How well do first-principles methods describe α-quartz SiO2 (P3121)?

Lattice constant c
- experiment: 5.409 Å (diffraction)
- experiment: 5.394 Å (quartz)
- experiment: 5.405 Å (alpha-quartz, powder XRD)
- experiment: 5.405 Å (quartz, 298 K)
- calculated, DFT-PBEsol: 5.452 Å
- calculated, DFT (r2SCAN): 5.421 Å
- calculated, DFT-PBE: 5.512 Å

Formation energy
- experiment: -910.9 kJ/mol, or -3.147 eV/atom (formation enthalpy, low quartz (α-quartz), 298 K)
- experiment: -910.7 kJ/mol, or -3.146 eV/atom (formation enthalpy, alpha quartz, single crystal, 298.15 K)
- calculated, AM05: -2.77 eV/atom
- calculated, revPBE: -2.565 eV/atom
- calculated, SevenNet-l3i5+D3(BJ) (machine-learned potential): -2.823 eV/atom
- calculated, DFT (r2SCAN): -3.021 eV/atom
- calculated, the RPA on formation and cohesion (on r2SCAN's orbitals): -3.06 eV/atom
- calculated, DFT-PBE: -2.793 eV/atom
- calculated, MACE-MPA-0 (machine-learned potential): -2.973 eV/atom
- calculated, SevenNet-l3i5 (machine-learned potential): -2.792 eV/atom
- calculated, MACE-MPA-0+D3(BJ) (machine-learned potential): -3.003 eV/atom
- calculated, revPBE+D3(BJ): -2.706 eV/atom
- calculated, SevenNet-0+D3(BJ) (machine-learned potential): -2.869 eV/atom
- calculated, DFT (LDA): -3.155 eV/atom
- calculated, PBE+D3: -2.674 eV/atom
- calculated, DFT-PBEsol: -2.882 eV/atom

Debye temperature
- experiment: 570 K (α-quartz, 298 K, from elastic constants)
- experiment: 560 K (quartz, single crystal, low-temperature limit)
- experiment: 567 K (from elastic constants, from Voigt-Reuss-Hill speeds of measured elastic constants)
- calculated, DFT (r2SCAN): 567.5 K
- calculated, MACE-MPA-0 (machine-learned potential): 565.1 K
- calculated, PET-OMAD-S (machine-learned potential): 545.1 K
- calculated, rev-vdW-DF2: 556.6 K
- calculated, DFT-PBEsol: 507.6 K
- calculated, SevenNet-0 (machine-learned potential): 570.3 K
- calculated, BKS (force field): 555.8 K
- calculated, PET-OMat-S (machine-learned potential): 568.1 K
- calculated, non-SCC DFTB (tight binding): 505.3 K
- calculated, PBE+D3(BJ): 560.9 K
- calculated, DFT-PBE: 562.4 K
- calculated, CHGNet 0.3.0 (machine-learned potential): 541.1 K
- calculated, Vashishta (force field): 455.4 K
- calculated, rigid-ion Morse (force field): 550.7 K

Lattice thermal conductivity at 300 K
- experiment: 7.6 W/(m K) (thermal conductivity, quartz, 293 K)
- experiment: 7.69 W/(m K) (thermal conductivity, quartz)
- experiment: 8.8 W/(m K) (thermal conductivity, quartz, 283 K)
- experiment: 7.5 W/(m K) (thermal conductivity, low quartz, 298 K, orientation average)
- calculated, PET-MAD-S 1.6 (machine-learned potential): 6.188 W/(m K)
- calculated, PET-OMat-S (machine-learned potential): 5.569 W/(m K)
- calculated, PET-OMAD-S (machine-learned potential): 5.705 W/(m K)
- calculated, DFT-PBEsol: 5.14 W/(m K)
- calculated, PET-OMat-S+D3(BJ) (machine-learned potential): 8.137 W/(m K)